Computed values

r2SCAN gives TiGe₃O₈ (space group C2/m) a formation energy of -2.17 eV per atom.
r2SCAN+rVV10 predicts that MgGeTeO₆ (space group P3̄1c) has a formation energy of -1.86 eV per atom.
r2SCAN predicts that CsLa₃Ni₈Ge₆As₂ (space group P4/mmm) has a formation energy of -0.63 eV per atom.
r2SCAN+rVV10 gives LiZnScO3 (space group Pnma) a formation energy of -2.71 eV per atom.
r2SCAN+rVV10 gives VSbO₅ (space group P4₁2₁2) a formation energy of -2.01 eV per atom.
r2SCAN predicts that Pd₆Ga₂Al₅ (space group R3̄m) has a formation energy of -0.78 eV per atom.
r2SCAN gives Sr4Ti3GeO12 (space group P4/m) a formation energy of -3.21 eV per atom.
r2SCAN+rVV10 predicts that MgGaS2Cl (space group P-3m1) (no spin) has a formation energy of -1.42 eV per atom.
r2SCAN gives SnNbO₃F (space group Pna2₁) a formation energy of -2.54 eV per atom.
r2SCAN gives VAl₄ (space group P2₁/m) a formation energy of -0.24 eV per atom.
r2SCAN gives ScHf₄Ti₂N₈ (space group C2/m) a formation energy of -1.95 eV per atom.
r2SCAN predicts that cubic perovskite KTaO₃ has a formation energy of -2.94 eV per atom. In experiments on it, the formation enthalpy is -1408 kJ/mol (perovskite, powder, calorimetry).
r2SCAN+rVV10 predicts that Cs₂NaVTe₄ (space group Fddd) has a formation energy of -0.89 eV per atom.
r2SCAN+rVV10 gives CuReCl₄ (space group P6₃/mmc) a formation energy of -0.76 eV per atom.
r2SCAN predicts that FeCoNi2Rh3Zn3 (space group R3m) has a formation energy of -0.26 eV per atom.
r2SCAN gives V₉S₁₁ (space group C2/m) a formation energy of -1.23 eV per atom.